First-principles data

According to LDA, a sheet of HfNCl (Pmmn) (1 layer) has an EA of 4.25 eV. At the PBEsol level, a neutral V_{Ti} center (site 1 of 2) in BaO9Sr2Ti3 (No. 123) (30-atom cell, from the pure elements) (remark: doubtful: the cell's symmetry or starting geometry may have kept it from a lower structure) shows a formation energy E_f of 15.20 eV. At the r²SCAN+rVV10 level, an atomically thin sheet of β-ClNZr (1 layer) shows an energy of cleavage of 0.24 J m⁻². According to PBEsol, a neutral Sb-on-As antisite in Al2AsSb (P-4m2) (32-atom cell, from the pure elements) has a formation energy E_f of 0.57 eV. According to PBEsol, O6PbRu2Sr (No. 121) has an E_form of -1.44 eV/atom. According to PBE, Ag2CuSn(100) (No. 31) (9.2 Å film) has a vacuum work function of 4.43 eV. At the LDA (VWN) level, an atomically thin sheet of S3SeSn2 (No. 26) (2 layers) shows a calculated E_g of 0.79 eV. According to PBE, In3Mg(100) (No. 139) (9.2 Å film) has an avg. NN distance r_NN of 3.232 Å, a film thickness t from the outermost nuclear positions of 7.095 Å and a shortest interatomic contact of 3.174 Å. At the revPBE level, chalcopyrite AgInS2 (I-42d) shows a calculated E_g of 0.41 eV. As measured, AgInS2 (I-42d) has a band gap of 1.9 eV (chalcopyrite, 298 K, low-temperature form). At the PBEsol level, an Al_{Zn} center in In2S4Zn (No. 141) (1 in 4) shows a length of lattice vector a of 7.542 Å, a c lattice constant of 10.46 Å, an average nearest-neighbor distance at the 4-coordinate dopant site of 2.302 Å and a relative variation of the volume per atom of 0.348 %. According to PBE0@PBE, an atomically thin sheet of Sb2SeTe2 (No. 160) (3 layers) (remark: doubtful) has an EA of 3.82 eV. According to PBE, monoclinic AlGaO3 (No. 12) has a mean atomic volume of 9.8 Å^3/atom. At the PBE level, a Zr_{Y} center in Al2LaO6Y (No. 155) (1 in 4) shows a length of lattice vector a of 5.351 Å, a c lattice constant of 13.03 Å, an average nearest-neighbor distance at the 3-coordinate dopant site of 2.197 Å and a relative variation of the volume per atom of -0.202 %. At the PBE level, a neutral V_{Ag} center (site 2 of 3) in Ag3Cu3Sn2 (No. 6) (32-atom cell) shows a near-Fermi-level density of states (DOS, window half-width ≈ 0.4 eV) of 0.281 states/eV per atom. According to PBEsol, a neutral N_{C} center in CIn4N3 (No. 221) (32-atom cell) has an avg. 1NN radial relaxation around the defect (+ outward, − inward) of -0.002 Å and a maximum atomic displacement in the host lattice of 0.024 Å. At the PBEsol level, GeNa2O6Te (No. 146) shows a length of lattice vector a of 5.135 Å, a c lattice constant of 16.00 Å, a mass density of 4.666 g/cm^3, an avg. NN distance r_NN of 1.995 Å and an average distance from Na to its 6 nearest neighbors of 2.410 Å. At the PBEsol level, Ag substituting for Na in NaFeO2 (C2/m) (1 in 8) (remark: doubtful: the moment doesn't fit the electron count, so bands are partly filled on this k-mesh) shows a net spin magnetization integrated over the cell of 0.667 Bohr magnetons and a largest local magnetic moment (spin contribution) of 3.735 Bohr magnetons. At the TPSS level, bcc Li shows a near-Fermi-level density of states (DOS, window half-width ≈ 0.4 eV) of 0.487 states/eV per atom. At the HSE06 level, the (11-20) surface of ScAlN2 (P3m1) (5.0 Å film) shows a calculated lowest direct bandgap of 2.832 eV. According to rev-vdW-DF2, an atomically thin sheet of 2H-S2W (No. 194) (1 layer) has an ionization potential of 5.92 eV. In experiments on S2W (R3m), the ionisation energy is 5.74 eV (film, 1 layer). At the MACE-MPA-0 (machine-learned potential) level, a neutral V_{Al} center in L21 AlCo2Fe (32-atom cell, from the pure elements) shows a formation energy E_f of 3.17 eV. According to r²SCAN, NbRu2Ti (No. 123) has a mean atomic volume of 15.0 Å^3/atom. At the PBE level, a neutral V_{N} center (site 4 of 4) in GeN4Si2 (No. 9) (28-atom cell) shows an avg. 1NN radial relaxation around the defect (+ outward, − inward) of -0.067 Å and a maximum atomic displacement in the host lattice of 0.343 Å. At the PBE level, AlInPSb(11-20) (No. 156) (4.3 Å film) shows an EA of 3.73 eV. At the optB88-vdW level, a Sr_{K} center in Hg2K (No. 74) (1 in 8) shows a near-Fermi-level density of states (DOS, window half-width ≈ 0.4 eV) of 0.441 states/eV per atom. According to HSE06@PBE, BN(110) (No. 216) (19.1 Å film) has an EA of 3.60 eV. As measured, BN (cubic, F-43m) has an electron affinity of -0.3 eV. According to PBE, O2Si(010) (No. 9) (13.2 Å film) has an avg. NN distance r_NN of 1.593 Å, a film thickness t from the outermost nuclear positions of 12.12 Å and a shortest interatomic contact of 1.535 Å. At the LDA level, InAlO3 (R32) shows a mean atomic volume of 10.3 Å^3/atom. At the r²SCAN level, Ge2Ta(0001) (No. 180) (9.1 Å film) (remark: doubtful: it includes the strain energy of another functional's geometry) shows a specific surface energy of 1.91 J m⁻². At the PET-MAD-S 1.6 (machine-learned potential) level, CdHgSeTe(11-20) (No. 156) (11.4 Å film) shows a specific surface energy of 0.20 J m⁻². According to vdW-DF-C09, an atomically thin sheet of α-OSn (No. 129) (4 layers) has an energy of cleavage of 0.62 J m⁻². According to PBEsol, WMo3 (R-3m) has a near-Fermi-level density of states (DOS, window half-width ≈ 0.2 eV) of 0.573 states/eV per atom and a ⟨v_F⟩ of 7.631 10⁵ m/s.